Simulation summary

| formula | symmetry | system | theory | remark | result | experiment |
|---|---|---|---|---|---|---|
| In2NbRh4Ta3 | Amm2, no. 38 | - | PBEsol | - | incompressibility 174 GPa | - |
| C2GeSi | P-4m2, no. 115 | -1.2% (001) biaxial strain | r²SCAN | without LO-TO splitting | top zone-centre optical mode 815 cm^-1 | - |
| BeCdSeTe | Pmm2, no. 25 | +1% axial strain in the [001] direction | HSE06 | - | calculated E_gap 1.80 eV | - |
| As2BaCu2Sr | P-3m1, no. 164 | - | PBEsol | - | mean density of states in a window of roughly ±0.2 eV centred on E_F 0.160 states/eV per atom; Voigt–Reuss–Hill shear modulus 40.46 GPa; modulus of elasticity (Hill average) 99.79 GPa; elastic constant C11 134.0 GPa; elastic constant C12 34.11 GPa; elastic constant C13 37.45 GPa | - |
| Rh5Ru | Cmmm, no. 65 | - | MACE-MPA-0 (machine-learned potential) | - | ΔE_f 0.01 eV per atom | - |
| Ag3GeIn2 | P6/mmm, no. 191 | - | LDA | - | frequency of the lowest Γ-point optical mode (negative values denote imaginary frequencies) -40.77 cm^-1 | - |
| O6SeSnZn | P312, no. 149 | - | PBEsol | doubtful | orientationally averaged electronic relative permittivity ε_r,∞ 4.899; isotropically averaged refractive index n(λ → ∞) 2.213 | - |
| SbYZr | P4/nmm, no. 129 | - | r²SCAN | - | intrinsic resistivity at 300 K 43.6 μΩ·cm | - |
| Ag2As2BaCa | P-3m1, no. 164 | -2% (11-20) biaxial strain | LDA+SOC | - | energy difference ΔE with respect to the unstrained lattice 6.908 meV atom⁻¹; average in-plane stress (tensile positive) -2.482 GPa | - |
| CdSe4Zn3 | R3m, no. 160 | under biaxial strain of +2.4% in the (11-20) plane, other dimensions fixed | HSE06 | - | mean NN distance 2.529 Å; minimum distance from Cd to its nearest neighbors 2.634 Å; maximum first-shell bond length around cadmium 2.702 Å | - |
| CoPtSi2 | P2_1, no. 4 | - | mBEEF | - | mean density of states in a window of roughly ±0.2 eV centred on E_F 0.368 states/eV per atom | - |
| Hf2V3Pt | R-3m | - | WC | doubtful: it includes the strain energy of another functional's geometry | ΔE_f -0.46 eV per atom | - |
| FeS | P4/nmm, no. 129 | +1% axial strain in the [100] direction | HSE06+D3(BJ) | without LO-TO splitting | top zone-centre optical mode 462 cm^-1 | - |
| AlMgY | Imma, no. 74 | - | AM05 | - | ΔE_f -0.28 eV per atom | - |
| Hg3Se4Te2Zn3 | Cm, no. 8 | at 2 GPa | Stillinger-Weber (force field) | - | volume 26.4 Å^3/atom | - |
| AlCHfZr | P-3m1, no. 164 | - | r²SCAN | - | calculated E_gap 0.00 eV | - |
| C3Si2W | Imm2, no. 44 | +0.75% axial strain in the [001] direction | r²SCAN | - | maximum first-shell bond length around silicon 1.902 Å; average transverse strain -0.228 % | - |
| ZrHfMo | P3m1 | - | PBEsol | - | basal-plane ρλ 15.48 10⁻¹⁶ Ω m²; ρλ along the c-axis 5.338 10⁻¹⁶ Ω m²; isotropic Poisson ratio (VRH) 0.372; longitudinal sound speed in the polycrystalline material 4.230 km/s; transverse sound velocity v_t of the polycrystalline aggregate 1.908 km/s; Debye temperature (elastic) 240.0 K | - |
| Ba2SnTe3 | P-3m1 | - | PBEsol | - | isotropically averaged refractive index n(λ → ∞) 3.083 | - |
| AuLa2LiO2Se2 | P-4m2, no. 115 | +1.6% (001) biaxial strain | r2SCAN+D3(BJ)-ATM | - | calculated smallest direct gap 1.604 eV | - |
| chalcopyrite AlCuS2 | I-42d, no. 122 | +3% strain along the [001] axis, no transverse cell relaxation | PBEsol | without LO-TO splitting | top zone-centre optical mode 422 cm^-1 | unstrained AlCuS2 (I-42d): highest zone-centre phonon 446 cm⁻¹ (single crystal, 300 K, Raman scattering) |
| CuInOS | R-3m, no. 166 | - | PBEsol | - | Voigt–Reuss–Hill shear modulus 15.93 GPa; modulus of elasticity (Hill average) 45.64 GPa; elastic constant C11 151.7 GPa; elastic constant C12 117.8 GPa; elastic constant C13 77.46 GPa; elastic constant C33 170.7 GPa | - |
| CuOSeY | P4/nmm, no. 129 | at 5 GPa | r²SCAN | - | frequency of the lowest Γ-point optical mode (negative values denote imaginary frequencies) 72.33 cm^-1 | - |
| MgPbSe2 | P-3m1, no. 164 | - | PET-OMAD-S (machine-learned potential) | - | volume 24.5 Å^3/atom | - |
| In2Al4P5As | P3m1 | - | mTASK | - | reciprocal of the direction-averaged inverse hole effective mass 0.366 m₀ | - |
| KSrBiI6 | P312 | on the lattice of KCaBiI6 | r²SCAN | - | mean NN distance 3.150 Å; mean Sr-site bond distance (CN = 6) 3.247 Å | - |
| rhombohedral LaAlO3 | R-3c | +2.25% shear strain between [1-100] and [11-20] | PBEsol | without LO-TO splitting | top zone-centre optical mode 750 cm^-1 | - |
| GeNbTi | Ima2, no. 46 | - | HSE06 | - | mean density of states in a window of roughly ±0.2 eV centred on E_F 0.452 states/eV per atom | - |
| PtZn2Al | P4/mmm | - | r²SCAN | - | mean density of states in a window of roughly ±0.4 eV centred on E_F 0.242 states/eV per atom | - |
| B2W | Cmmm, no. 65 | - | r2SCAN+rVV10 | - | calculated E_gap 0.00 eV | B2W (P63/mmc): band gap 0 eV (metallic, no gap) |
| S2SeTeZn4 | Cm, no. 8 | +2.4% axial strain in the [100] direction | PET-OMat-S (machine-learned potential) | - | energy difference ΔE with respect to the unstrained lattice 2.838 meV atom⁻¹; uniaxial stress (tension positive) 1.662 GPa | - |
| Sc3Au2Zn3 | P-62m | - | r²SCAN | - | theoretical density 7.989 g/cm3; mean NN distance 2.747 Å; mean Au-site bond distance (CN = 9) 2.792 Å | - |